Computed values

EuSn(BO3)2 [R-3] | r2SCAN | energy of formation: -2.59 eV/atom
CoTiTe2 [Cmce] | r2SCAN+rVV10 | energy of formation: -0.55 eV/atom
NiMo2O6 [P42/mnm] | r2SCAN | energy of formation: -1.91 eV/atom
RbOH [Amm2] | r2SCAN+rVV10 | energy of formation: -1.42 eV/atom; vs experiment: RbOH (P21/m): formation enthalpy -418.8 kJ/mol (single crystal, 298 K)
Dy2B4O9 [P-1] | HSE06 | energy of formation: -3.00 eV/atom
BaCo2O3(CO3) [P-3] | r2SCAN+U | energy of formation: -1.80 eV/atom
Na2S [Pnma] | HSEsol | energy of formation: -1.14 eV/atom; vs experiment: Na2S (Fm-3m): formation enthalpy -365 kJ/mol, or -1.26 eV/atom (298 K, thermochemical tables)
CoFeAlO4 [Imma] | PBE | energy of formation: -1.64 eV/atom
ReAlSi [P4/nmm] | r2SCAN | energy of formation: -0.52 eV/atom
CsLaS2 [R-3m] | PBE | energy of formation: -1.90 eV/atom
ScCo5 [Cmmm] | r2SCAN | energy of formation: -0.10 eV/atom
FeIrCl6 [Fdd2] | r2SCAN+U+rVV10 | energy of formation: -0.87 eV/atom
Cs2TaSbO6 [C2/m] | r2SCAN | energy of formation: -2.28 eV/atom
Rb3CuC4 [R-3m] | r2SCAN | energy of formation: 0.22 eV/atom
NaSn3SbTe5 [R3m] | r2SCAN+rVV10 | energy of formation: -0.38 eV/atom
Hf5Al3B [P6_3/mcm] | r2SCAN | energy of formation: -0.47 eV/atom